{"compound": "Nb3RhC", "space_group": "Cmcm, No. 63", "method": "r²SCAN", "remark": "metallic, and in good metals electrons carry most of the heat", "B/G": 2.78, "longitudinal sound velocity [km/s]": 6.24, "transverse sound velocity [km/s]": 3.08, "average elastic wave velocity vm [km/s]": 3.45, "Debye temperature [K]": 418, "minimum lattice contribution to the thermal conductivity [W/m-K]": 1.1}
{"compound": "C20H18CdN2O10", "space_group": "P-1, No. 2", "method": "r2SCAN+rVV10", "B/G": 2.92, "longitudinal sound velocity [km/s]": 4.05, "transverse sound velocity [km/s]": 1.96, "average elastic wave velocity vm [km/s]": 2.21, "Debye temperature [K]": 309, "minimum lattice contribution to the thermal conductivity [W/m-K]": 0.98}
{"compound": "Ta2MnSi3", "space_group": "P63/mmc, No. 194", "method": "r²SCAN", "remark": "metallic, and in good metals electrons carry most of the heat", "B/G": 1.64, "longitudinal sound velocity [km/s]": 6.29, "transverse sound velocity [km/s]": 3.65, "average elastic wave velocity vm [km/s]": 4.05, "Debye temperature [K]": 509, "minimum lattice contribution to the thermal conductivity [W/m-K]": 1.4}
{"compound": "W3RuIr2", "space_group": "P4/mmm, No. 123", "method": "r²SCAN", "remark": "metallic, and in good metals electrons carry most of the heat", "B/G": 1.90, "longitudinal sound velocity [km/s]": 5.54, "transverse sound velocity [km/s]": 3.08, "average elastic wave velocity vm [km/s]": 3.43, "Debye temperature [K]": 416, "minimum lattice contribution to the thermal conductivity [W/m-K]": 1.1}
{"compound": "BaSn(AsO4)2", "space_group": "C2/m", "method": "r²SCAN", "B/G": 1.63, "longitudinal sound velocity [km/s]": 4.68, "transverse sound velocity [km/s]": 2.72, "average elastic wave velocity vm [km/s]": 3.01, "Debye temperature [K]": 362, "minimum lattice contribution to the thermal conductivity [W/m-K]": 0.92}
{"compound": "Ca2GaMoO6", "space_group": "P21/c, No. 14", "method": "r2SCAN+U", "B/G": 2.07, "longitudinal sound velocity [km/s]": 7.67, "transverse sound velocity [km/s]": 4.16, "average elastic wave velocity vm [km/s]": 4.64, "Debye temperature [K]": 615, "minimum lattice contribution to the thermal conductivity [W/m-K]": 1.8}
{"compound": "Rh2RuO6", "space_group": "P42/mnm", "method": "r²SCAN", "remark": "metallic, and in good metals electrons carry most of the heat", "B/G": 2.48, "longitudinal sound velocity [km/s]": 7.56, "transverse sound velocity [km/s]": 3.87, "average elastic wave velocity vm [km/s]": 4.33, "Debye temperature [K]": 591, "minimum lattice contribution to the thermal conductivity [W/m-K]": 1.8}
{"compound": "SrAg2GeSeS3", "space_group": "P1, No. 1", "method": "r²SCAN", "B/G": 2.63, "longitudinal sound velocity [km/s]": 3.70, "transverse sound velocity [km/s]": 1.86, "average elastic wave velocity vm [km/s]": 2.08, "Debye temperature [K]": 217, "minimum lattice contribution to the thermal conductivity [W/m-K]": 0.50}
{"compound": "MgAg4In", "space_group": "C2/m, No. 12", "method": "r²SCAN", "remark": "metallic, and in good metals electrons carry most of the heat", "B/G": 4.64, "longitudinal sound velocity [km/s]": 3.58, "transverse sound velocity [km/s]": 1.47, "average elastic wave velocity vm [km/s]": 1.66, "Debye temperature [K]": 188, "minimum lattice contribution to the thermal conductivity [W/m-K]": 0.52}
{"compound": "C4H8Cl2CuN2O4", "space_group": "C2/c, No. 15", "method": "r2SCAN+rVV10", "B/G": 2.07, "longitudinal sound velocity [km/s]": 4.27, "transverse sound velocity [km/s]": 2.31, "average elastic wave velocity vm [km/s]": 2.58, "Debye temperature [K]": 353, "minimum lattice contribution to the thermal conductivity [W/m-K]": 1.0}
{"compound": "LaIrSi3", "space_group": "I4mm", "method": "r²SCAN", "remark": "metallic, and in good metals electrons carry most of the heat", "B/G": 1.79, "longitudinal sound velocity [km/s]": 5.45, "transverse sound velocity [km/s]": 3.08, "average elastic wave velocity vm [km/s]": 3.43, "Debye temperature [K]": 389, "minimum lattice contribution to the thermal conductivity [W/m-K]": 0.94, "experimental value": "Debye temperature 385 K (BaNiSn3-type tetragonal, ceramic, calorimetric, low-temperature heat capacity fit)"}
{"compound": "ErSF", "space_group": "P4/nmm, No. 129", "method": "r²SCAN", "B/G": 1.85, "longitudinal sound velocity [km/s]": 5.20, "transverse sound velocity [km/s]": 2.92, "average elastic wave velocity vm [km/s]": 3.25, "Debye temperature [K]": 387, "minimum lattice contribution to the thermal conductivity [W/m-K]": 0.98}